First-principles data

Fe2NiB (#82), +1% biaxial strain in the (001) plane by PBEsol => average volume per atom 9 Å3/atom
HfZr2TiO8 (#35) by PBEsol => average volume per atom 12 Å3/atom
BaCaTi2O6 (Amm2) by PBE => average volume per atom 13 Å3/atom
NaBeAs (#194), started as P63mc by PBE => average volume per atom 19 Å3/atom [measured: volume 18.85 Å³/atom (diffraction)]
Al2AsN (#115) by LDA => average volume per atom 15 Å3/atom
InAl5N5Sb (#156) by rVV10 => average volume per atom 14 Å3/atom
WMoS2Se2 (#6), +4.5% uniaxial strain along [100] by PBE+D3(BJ) => average volume per atom 19 Å3/atom
lutetium(III) nitride (#225), -0.8% biaxial strain in the (001) plane by LDA => average volume per atom 12 Å3/atom [measured: unstrained LuN (Fm-3m): volume 13.53 Å³/atom (diffraction)]
Pb5STe4 (#139), +1.5% uniaxial strain along [100] by GFN1-xTB (tight binding) => average volume per atom 29 Å3/atom
Fe2RuZn (#225) by SevenNet-l3i5 (machine-learned potential) => average volume per atom 13 Å3/atom
SrPd2Ge2 (#139) by PBEsol => average volume per atom 19 Å3/atom
AgCd2FeO4 (P2/m) by MACE-MPA-0 (machine-learned potential) => average volume per atom 13 Å3/atom
InAl2As3 (#156) by PBEsol => average volume per atom 25 Å3/atom
CoFe (#74), started as C2/m by PBE => average volume per atom 11 Å3/atom [measured: CoFe (Pm-3m): volume 11.66 Å³/atom (diffraction)]
K3Cd2Cl7 (I4/mmm) by MACE-MPA-0 (machine-learned potential) => average volume per atom 30 Å3/atom
vanadium(II) selenide (#63) by PBE+D3(BJ)-ATM => average volume per atom 17 Å3/atom [measured: VSe (P63/mmc): volume 16.59 Å³/atom (diffraction)]
TiGe3O8 (#12) by PET-OMAD-S+D3(BJ) (machine-learned potential) => average volume per atom 10 Å3/atom
Sr2HfZrO6 (#123), at 8 GPa by PBEsol => average volume per atom 13 Å3/atom
MgAl (#123) by PBEsol => average volume per atom 19 Å3/atom
NiPdRh4S8 (#216) by PET-OMat-S (machine-learned potential) => average volume per atom 17 Å3/atom
zirconium(IV) silicate (#216), -1% biaxial strain in the (110) plane by SevenNet-0 (machine-learned potential) => average volume per atom 24 Å3/atom [measured: unstrained ZrSiO4 (I41/amd): volume 10.95 Å³/atom (diffraction)]
zinc-blende carborundum, +2% uniaxial strain along [001] by r2SCAN => average volume per atom 10 Å3/atom [measured: unstrained SiC (F-43m): volume 10.35 Å³/atom (diffraction)]
LuYCo4 (#216), +1% uniaxial strain along [110] by PBE => average volume per atom 15 Å3/atom
Hf3Zr2N5 (I4/mmm) by MACE-MPA-0 (machine-learned potential) => average volume per atom 12 Å3/atom
PbSe (Cmcm), +2.4% uniaxial strain along [100] by rev-vdW-DF2 => average volume per atom 29 Å3/atom [measured: unstrained PbSe (Fm-3m): volume 28.67 Å³/atom (298 K, diffraction)]
Mg2EuCo9 (#194) by PBE+U => average volume per atom 14 Å3/atom
TaVN2 (#174) by LDA => average volume per atom 10 Å3/atom
Ag2InAlO4 (#1) by LDA => average volume per atom 12 Å3/atom
NaZnHF2 (Pmmm) by LDA => average volume per atom 10 Å3/atom
BaSr3Pb4 (#8), -1% biaxial strain in the (001) plane by PET-MAD-S 1.6 (machine-learned potential) => average volume per atom 38 Å3/atom
Sc2Li2Sn (P4/mbm) by PBE => average volume per atom 20 Å3/atom
rutile MgF2 (P42/mnm), -3% uniaxial strain along [100] by WC => average volume per atom 11 Å3/atom [measured: unstrained MgF2 (P42/mnm): volume 10.87 Å³/atom (diffraction)]